DFT results

| formula | space group | case | observed | theory | calculated band gap [eV] |
|---|---|---|---|---|---|
| Pb3CdSe4 | C2/m, #12 | +1.5% biaxial strain in the (100) plane | - | DFT-PBEsol | 0.57 |
| SnSi2O6 | C2, #5 | - | - | HSEsol | 5.01 |
| SiSSe | P3m1 | +1.5% shear strain between [1-100] and [0001] | - | GW (G₀W₀@PBE) | 1.42 |
| InI | Cmcm, #63 | at 1.5 GPa | - | LDA (VWN) | 0.88 |
| SiIn | Fm-3m, #225 | - | - | DFT-PBEsol | 0.00 |
| ordered WSe1.75Te0.25 | Cm, #8 | +2.4% biaxial strain in the (100) plane, other dimensions held | - | HSE06@PBE | 1.23 |
| alpha-Si3N4 | P31c, #159 | - | optical gap = 5.6 eV (powder, diffuse reflectance edge) | HSE06@PBE | 6.13 |
| rutile TiO2 | P42/mnm | +1% biaxial strain in the (001) plane | unstrained TiO2 (rutile, P42/mnm): band gap = 3.0 eV (bulk) | PBE0 | 4.09 |
| HfZr2CN2 | C2/m | +0.5% biaxial strain in the (001) plane | - | DFT-PBE | 0.00 |
| ordered Ga0.75Al0.25P0.75Sb0.25 | Pmm2, #25 | - | - | HSEsol | 1.42 |
| ReMn3Zn4 | P4/mmm, #123 | - | - | DFT-PBEsol | 0.00 |
| orthorhombic perovskite CsPbCl3 | - | on the lattice of CsPbBr3 | - | HSE06@PBE | 4.14 |
| HfO2 | P42/nmc, #137 | at 5 GPa | HfO2 (amorphous) at ambient pressure: band gap = 5.7 eV (electron energy loss spectroscopy) | HSE06@PBE | 6.46 |
| α-cristobalite SiO2 | P41212 | - | SiO2 (amorphous, fused silica): band gap = 9.0 eV (298 K) | PBE0 | 8.18 |
| ordered Si0.25Ge0.75C | P-43m, #215 | +1% uniaxial strain along [001] | - | GFN1-xTB (tight binding) | 2.93 |
| HfNiGe2 | Pmn21, #31 | - | - | DFT-PBE | 0.00 |